DFT results

PBEsol run on Zr₂RhCu₃Al₂ in P3m1 finished: density of states within about 0.2 eV of the Fermi energy = 0.587 states/eV per atom
HSE06 run on monoclinic Ba₂BiTaO₆, +3% biaxial strain in the (010) plane finished: calculated Eg (direct) = 3.522 eV, hole effective mass (harmonic mean over directions) = 0.406 m0, mean in-plane stress (negative in compression) = 6.449 GPa; vs experimental value: Ba2BiTaO6 (R-3): band gap 3.2 eV (film, 40 nm, optical absorption)
LDA run on TaW₃ in Immm, +3% biaxial strain in the (100) plane finished: density of states within about 0.2 eV of the Fermi energy = 0.424 states/eV per atom, avg. Fermi velocity vF = 7.186 10⁵ m/s
MACE-MPA-0+D3(BJ) (machine-learned potential) run on Ba₂LaRuO₆ in R-3, +3% uniaxial strain along [0001] finished: average volume per atom = 16 A^3/atom; vs experimental value: unstrained Ba2LaRuO6 (P-1): volume 15.59 Å³/atom (diffraction)
HSE06+D3 run on 1T-SnSe2 in P-3m1, +0.75% biaxial strain in the (10-10) plane finished: electron effective mass = 0.37 m0; vs experimental value: unstrained SnSe2 (trigonal, P-3m1): electron mass 0.4 m_e
OFR2 run on Al₂STe₂ in Imm2 finished: hole effective mass (harmonic mean over directions) = 0.571 m0
r2SCAN run on Ni₂PdSn₄ in R-3m finished: ρ_calc = 8.672 g/cm3, mean distance to the closest neighbouring atom = 2.622 Å, lattice constant a = 4.156 Å, cell parameter along the c axis = 26.83 Å, ⟨d⟩ from the Pd site to its 8 NNs = 2.740 Å
PBEsol run on ZnGa2GeO6 in P-6m2 finished: density of states within about 0.2 eV of the Fermi energy = 0.067 states/eV per atom